At the MACE-MPA-0 (machine-learned potential) level, RbO4I (space group F-43m) (at 1.5 GPa) shows a volume of 22.8 Å³/atom. In the lab, RbO4I (I41/a) at ambient pressure shows a volume of 19.04 Å³/atom (diffraction).

According to PBEsol, CaO$_6$PbTi$_2$ (space group #121) has a volume of 11.6 Å³/atom.

At the SevenNet-l3i5 (machine-learned potential) level, Ba2TiSnO6 (space group P4/mmm) (at 9 GPa) shows a volume of 13.2 Å³/atom.

At the r2SCAN level, O$_6$SnSr$_2$Zr (space group #87) shows a volume of 13.6 Å³/atom.

At the PBE level, HfN$_3$RuZr (space group #164) shows a volume of 11.2 Å³/atom.

At the PW91 level, Cd4PTe2Br (space group Pmm2) (+0.8% uniaxial strain along [100]) shows a volume of 33.8 Å³/atom.

According to PET-OMat-S (machine-learned potential), Al$_6$AuCuHf$_4$ (space group #12) (+1% biaxial strain in the (001) plane) has a volume of 17.3 Å³/atom.

At the MACE-MPA-0 (machine-learned potential) level, ordered Ba$_{0.5}$Ca$_{0.5}$TiO$_{3}$ (space group #99) ((001) in-plane biaxial strain of -3%) shows a volume of 13.7 Å³/atom.

At the PBE+D3(BJ) level, Mo$_3$S$_8$W (space group #25) shows a volume of 17.3 Å³/atom.

According to PET-OMat-S+D3(BJ) (machine-learned potential), Cu2ZnSnSe4 (space group I-42m) (-0.75% biaxial strain in the (100) plane) has a volume of 22.7 Å³/atom. Measurements on unstrained Cu2ZnSnSe4 (I-42m) find a volume of 22.93 Å³/atom (diffraction).

According to EAM (force field), D022 Pd$_3$Ta (space group #139) has a volume of 15.7 Å³/atom. In experiments on it, the volume is 15.01 Å³/atom (diffraction).

At the MS2 level, HfNi$_6$Zr (space group #187) shows a volume of 12.5 Å³/atom.

At the PBE level, HfSSi (space group #129) (+2% biaxial strain in the (001) plane) shows a volume of 17.1 Å³/atom. In the lab, unstrained HfSSi (P4/nmm) shows a volume of 16.52 Å³/atom (diffraction).

At the PBE level, Ga$_2$Li$_2$Sr (space group #139) (+1% biaxial strain in the (001) plane) shows a volume of 22.7 Å³/atom.

At the PBE level, NbO$_5$Ta (space group #6) (at 1.5 GPa) shows a volume of 14.0 Å³/atom.

At the PBE level, MgSiP$_2$ (magnesium silicon phosphide) (space group #33) shows a volume of 21.3 Å³/atom. In the lab, MgSiP2 (I-42d) shows a volume of 20.65 Å³/atom (diffraction).